Calculated properties

Crystal, Space group, Case, Theory, Remark, Result, experimental value
Al1 As2 In3 Te3, Cm, -, "a calculation of effective masses (r²SCAN on HSE06's structure, without spin-orbit coupling)", or more, hole mass in the heaviest direction 50 mₑ, -
CeNiGe, F-43m, -, r2SCAN, -, density 7.59 g/cm³; cohesive energy 4.85 eV/atom, -
LiInGa, Pmma, -, PBEsol, -, formation energy -0.2 eV per atom, -
Mn3ZnN antiperovskite, -, -, "r²SCAN, from the Fermi surface", -, mean plasma frequency 1.92 eV, -
trilithium hexafluoroaluminate (Li3AlF6), R-3, -, PBEsol, -, static dielectric constant 9, -
Ga2 Li1 Ru1, Fm-3m, element: Ru, "PBEsol, harmonic", -, "lowest optical phonon at Γ (negative if imaginary) by PBEsol 173 cm⁻¹; highest phonon at Γ without the LO shift by PBEsol 405 cm⁻¹; lowest phonon among the waves that double the cell (negative if imaginary) by PBEsol 44 cm⁻¹; most imaginary phonon (negative, or 0 if there is none) by PBEsol 0 cm⁻¹; top of the phonon spectrum by PBEsol 421 cm⁻¹; mean phonon frequency by PBEsol 206 cm⁻¹", -
Ge3 In1 Sr4, Imm2, -, r2SCAN, -, volume 31 Å³ per atom, -
Li1 N1 Sr1, P42/mmc, "temperature: 300, bands: hse06, carriers: holes, doping: 19", r²SCAN's bands fitted to HSE06's (with spin-orbit coupling), -, "band gap of the bands used, in HSE06 with spin-orbit coupling 1.15 eV", -
1T-ZrS2, P-3m1, -, r²SCAN+rVV10, -, density 3.76 g/cm³; energy above competing phases -55 meV/atom; cohesive energy 5.84 eV/atom, "density 3.81 g/cm³, cohesive energy 5.98 eV per atom (heats of formation)"
Al1 C2 Li1 N4, Pbcn, -, "r²SCAN, of the electrons alone", -, birefringence 0.531; refractive index 1.868, -
Cu6 S8 Sn1 W1, F-43m, -, r2SCAN, -, density-of-states mass of the electrons 0.23 mₑ; electron mass in the lightest direction 0.25 mₑ; electron mass in the heaviest direction 0.25 mₑ; electrons' distance to the next band at their edge 0.72 eV; density-of-states mass of the holes 3.44 mₑ; hole mass in the lightest direction 1.13 mₑ, -
barium magnesium fluoride (BaMgF4), Cmc21, -, HSE06, -, calculated least direct gap 9.45 eV, optical gap 9.5 eV (absorption onset from transmission and excitation spectra)